Crystal, Space group, Case, Theory, Result, measured
trigonal Mg₅In₂Se₈, "P3̄m1, no. 164", -, r2SCAN+rVV10, magnetic moment per atom 0.00 μ_B/atom, -
chalcopyrite CuInS2, I-42d, -, r2SCAN, mean atomic volume 21.2 Å3/atom, volume 21.04 Å³/atom (diffraction)
tetragonal Ca₃Ga₂Sn₃O₁₂, "I4₁/acd, no. 142", -, r2SCAN, modulus of rigidity (G) 64 GPa; Young's modulus (Y) 165 GPa, -
rhombohedral Mn₂FeTaO₆, "R3, no. 146", -, r2SCAN+U, density ρ 6.49 g/cc; ΔE vs. competing phases 7 meV/atom, -
L12 CrNi₃, "Pm3̄m, no. 221", -, r2SCAN, calculated bandgap energy 0.00 eV, -
triclinic PbAuO₂, "P1̄, no. 2", -, vdW-DF-cx, mean atomic volume 16.8 Å3/atom, -
tetragonal Ba₃Mn₂S₆, "I4/mmm, no. 139", -, r2SCAN, formation energy per atom -1.75 eV per atom, -
monoclinic ZrGe₂O₆, "C2/c, no. 15", "V_O⁰ defect, O-rich", r2SCAN, E_form 3.33 eV, -
tetragonal ZnGaAlSe₄(103), "I4̄, no. 82", -, r2SCAN, surface energy σ 0.56 J/m2, -
AgMg2AlSe4, Pmn21, -, HSE06, calculated bandgap energy 3.00 eV, -
hexagonal YNi₆Ge₄(202̄1), "P6̄m2, no. 187", -, RPBE, Ead of H using RPBE -0.72 eV; Ead of O using RPBE -0.69 eV; ΔE_H* − ΔE_O* (RPBE) -0.02 eV, -
monoclinic Sc₂O₂(SO₃), "P2₁/c, no. 14", -, r2SCAN, formation energy per atom -2.88 eV per atom, -